First-principles data

Ni3GaC (Pm-3m) by PBEsol -> ν_H 0.354, longitudinal acoustic velocity (polycrystalline average) 6.223 km/s, transverse wave speed c_T in a polycrystalline solid 2.958 km/s, elastic-constant Debye temperature T_D 453.7 K
Cd5BeS3Se3 (P3m1) by SevenNet-l3i5 (machine-learned potential) -> formation energy from the elements -0.59 eV/atom
GeSi4C4Sn (I-4) by r2SCAN+D3(BJ) -> average volume per atom 13.0 A^3/atom
Cd6S2Se3Te (Pm), uniaxially strained by +1.6% along [001], zero transverse strain by Stillinger-Weber (force field) -> total energy per atom referenced to zero strain 2.265 meV/atom, σ (uniaxial, tension positive) 1.611 GPa
Mg2AgF5 (Cmcm), -2% biaxial strain in the (001) plane by HSE06 -> unit-cell edge length a 3.819 Å, b-axis lattice constant 10.11 Å, unit-cell parameter c 10.29 Å, theoretical density 4.208 g/cm3, average distance from each atom to its closest neighbor 2.020 Å, minimum first-shell distance around Ag 2.405 Å
AgMnTe2 (Cm) by r2SCAN -> formation energy from the elements -0.29 eV/atom
Sc2SiSe (R-3m) by optB88-vdW (remark: doubtful: it includes the strain energy of another functional's geometry) -> formation energy from the elements -1.29 eV/atom
CoNi5 (P2/m), +1% equibiaxial strain in (100) by MEAM (force field) -> total energy per atom referenced to zero strain 2.412 meV/atom, average in-plane normal stress (+ tensile, − compressive) 3.481 GPa
RbCuCaS2 (Cmme) by HSE06 -> computed VBM–CBM gap 3.46 eV
HgPbSSe (P2/m), at 4.5 GPa by HSE06 -> computed VBM–CBM gap 0.00 eV
SrCa3Cu4 (P3m1), uniaxially strained by +2% along [1-100], zero transverse strain by BEEF-vdW -> DOS near E_F (about ±0.2 eV) 0.554 states/eV per atom
CuNbO3 (P2_1/c), -0.8% equibiaxial strain in (100) by HSE06 -> computed E_g^dir 2.023 eV, median optical transition energy 6.009 eV; vs observed: unstrained CuNbO3 (C2/m): smallest direct gap = 2.09 eV (powder, diffuse reflectance)
KScBi2O6 (R3) by revPBE0 -> computed VBM–CBM gap 1.95 eV
Sr3HfTiO7 (I4mm), +2.25% biaxial strain in the (110) plane, other dimensions held by revTPSS -> computed E_g^dir 2.171 eV
Zr4Pt4SnGeSi2 (Pm), uniaxial [001] strain of -1.2% by HSE06 (remark: doubtful) -> average electron effective mass 0.92 m_e
Ti4O5 (I4/m), -1% equibiaxial strain in (001) by GFN1-xTB (tight binding) -> average volume per atom 9.9 A^3/atom
Pt7Ni5 (Pmm2), -2% biaxial strain in the (010) plane by MEAM (force field) -> average volume per atom 13.3 A^3/atom
Ti2Sb2TeSe (Imm2), 1.5 GPa by TASK -> DOS near E_F (about ±0.2 eV) 0.177 states/eV per atom
Nb2Mo3Se10 (Cm) by r2SCAN+D3(BJ) -> unit-cell edge length a 12.95 Å, b-axis lattice constant 3.366 Å, unit-cell parameter c 15.03 Å, theoretical density 6.679 g/cm3, average distance from each atom to its closest neighbor 2.542 Å, lattice parameter β (conventional cell) 106.4 degrees
Pt2SnSi2 (P6_3/mmc) by r2SCAN+SOC -> formation energy from the elements -0.56 eV/atom
Lu6MoO12 (R-3), at the lattice parameters of Sc6MoO12 by PBEsol0 -> computed E_g^dir 4.204 eV, Voigt–Reuss–Hill shear modulus 95.98 GPa, E_VRH 259.0 GPa, c11 425.9 GPa, c12 266.1 GPa, c13 189.8 GPa
KBaHgSb (P-43m) by TASK -> hole conductivity effective mass (directional harmonic mean) 0.388 m_e, median optical transition energy 2.904 eV
delta-Pd2Al3 (P-3m1) by PBEsol -> average volume per atom 15.8 A^3/atom
Zr6RuRh (I4/mmm) by r2SCAN -> DOS near E_F (about ±0.2 eV) 0.927 states/eV per atom, Voigt–Reuss–Hill shear modulus 49.56 GPa, E_VRH 131.0 GPa, c11 185.9 GPa, c12 108.4 GPa, c13 88.31 GPa
Ca2ZnO3 (P-3m1) by sX-LDA -> computed VBM–CBM gap 5.05 eV
RbAsH6 (Pmmm), 2.5 GPa by r2SCAN+D3(BJ) -> DOS near E_F (about ±0.2 eV) 0.068 states/eV per atom
BeHg3S2Se2 (R3m) by r2SCAN -> bulk modulus B_0 58 GPa
FeCuGe (Cmcm) by r2SCAN -> DOS near E_F (about ±0.4 eV) 0.459 states/eV per atom, largest local spin magnetic moment μ_spin 2.731 Bohr magnetons
Hf6CoGa2 (P-62m), 12 GPa by r2SCAN -> DOS near E_F (about ±0.2 eV) 0.957 states/eV per atom
Ga2In2Te5Se (P1) by r2SCAN -> formation energy from the elements -0.46 eV/atom
C2H6Br2SSe (P2_1/c), 1 GPa by rVV10 -> computed VBM–CBM gap 1.93 eV
WC-type ZrTe, uniaxial [1-100] strain of -1.5% by r2SCAN -> unit-cell edge length a 3.769 Å, unit-cell parameter c 3.884 Å, theoretical density 7.533 g/cm3, average distance from each atom to its closest neighbor 2.918 Å, minimum first-shell distance around Te 2.918 Å, longest center-to-vertex distance in the Te coordination polyhedron 2.927 Å; vs observed: unstrained ZrTe (P-6m2): a = 3.764, c = 3.86 Å (295 K, powder X-ray diffraction)